crystal & space group & system & experiment & theory & remark & result \\
\hline
FeBi$_{6}$TlGe$_{4}$Te$_{18}$ & P$\bar{3}$m1 & - & - & r2SCAN+rVV10 & - & formation enthalpy -0.14 eV per atom \\
Si$_{19}$C$_{21}$ & C2 & - & - & r2SCAN meta-GGA & - & magnetic moment per atom 0.00 μB/atom \\
YGe$_{3}$ & R$\bar{3}$m & - & - & r2SCAN meta-GGA & - & cell volume per atom 22.2 Å^3/atom \\
In$_{4}$CdPt$_{3}$Cs & P$\bar{4}$m2 & - & - & r2SCAN+rVV10 & with spin-orbit coupling & energy above the lowest-energy combination of other phases 41 meV atom⁻¹ \\
27H-SiC & P3m1 & - & - & DD-r2SCANH & - & DD-r2SCANH minimum direct gap minus fundamental gap 1.73 eV \\
Sn$_{3}$S$_{2}$O$_{24}$Se$_{4}$ & P$\bar{3}$ & - & - & r2SCAN+rVV10 & - & ρ 4.22 g cm⁻³; energy above the lowest-energy combination of other phases 39 meV atom⁻¹; E$_{coh}$ per atom 4.02 eV per atom \\
Al$_{6}$Ag$_{2}$AsP$_{3}$S$_{4}$ & Pmc2$_{1}$ & - & - & r2SCAN meta-GGA & - & magnetic moment per atom 0.00 μB/atom \\
LaBa$_{2}$SF$_{5}$ & P4/nmm & - & - & r2SCAN meta-GGA & - & G 31 GPa; E 82 GPa \\
Fe$_{24}$TeS$_{47}$ & Pm & - & - & HSE06 hybrid DFT & - & calculated electronic band gap 2.16 eV \\
(001)-oriented SnNb$_{3}$Ti$_{5}$O surface & C222$_{1}$ & - & - & DFT (PBEsol) & - & surface energy per unit area 2.03 J/m2 \\
Cu$_{10}$Li$_{12}$Te$_{11}$ & C2 & - & - & r2SCAN+rVV10 & - & ε$_{static}$ (point-charge screening) 15.0 \\
Nb$_{8}$SnCa$_{7}$F$_{48}$ & Cm & - & - & r2SCANh & the magnetic order is undecided & maximum local moment m$_{max}$ 0.49 Bohr magnetons; saturation magnetic polarisation J$_{s}$ 0.08 T; magnetic energy difference ΔE = E$_{other}$ − E$_{FM}$ (lowest-energy other order) 0.0 meV per magnetic atom \\
ScSbF8 & C2/m & - & - & DD-r2SCANH with spin-orbit coupling & - & calculated electronic band gap 11.82 eV \\
(100)-oriented Tl$_{4}$SiCS$_{6}$ surface & P$\bar{1}$ & - & - & r2SCAN+rVV10 & - & surface energy per unit area 0.21 J/m2 \\
PtIrBa$_{2}$Si$_{2}$ & P2$_{1}$ & - & - & r2SCAN meta-GGA & - & bulk modulus K 82 GPa \\
AlGeTaO6 & P42nm & - & - & r2SCAN meta-GGA & - & bulk modulus K 245 GPa \\
Ca$_{3}$UO$_{10}$C$_{2}$ & P2$_{1}$/c & - & - & HSE06 hybrid DFT & - & magnetic moment per atom 0.00 μB/atom \\
(10$\bar{1}$1)-oriented Mo$_{3}$Te$_{3}$S surface & R$\bar{3}$ & - & - & r2SCAN meta-GGA & - & adsorption energy of the undissociated H$_{2}$O molecule with the r²SCAN meta-GGA -0.81 eV \\
Pb$_{26}$TeSe$_{27}$ & I4/mmm & - & - & r2SCAN meta-GGA & - & formation enthalpy -0.63 eV per atom \\
(201)-oriented Mg$_{2}$ScO$_{5}$B surface & Pbam & - & - & HSE06, as a correction to r2SCAN & - & ionisation energy calculated with HSE06 7.07 eV; HSE06 electron affinity 0.47 eV \\
Al$_{13}$Ni$_{3}$Ta$_{8}$ & R$\bar{3}$m & - & - & r2SCAN meta-GGA & - & formation enthalpy -0.50 eV per atom \\
In$_{8}$Te$_{12}$S$_{3}$ & C2/c & neutral indium vacancy defect (Vac$_{In}$) & - & r2SCAN+rVV10 & - & change in total cell magnetization due to one vacancy 0.95 Bohr magnetons \\
Zn$_{3}$CdS$_{4}$ & R3m & - & Cd0.25Zn0.75S (alloy, P63mc): band gap 3.2 eV (film, optical absorption) & r2SCAN+rVV10 & - & calculated electronic band gap 2.03 eV \\
Cu$_{6}$Ca$_{2}$Li$_{4}$As$_{4}$S$_{13}$ & I$\bar{4}$2m & - & - & HSE06 hybrid DFT & - & calculated electronic band gap 2.34 eV \\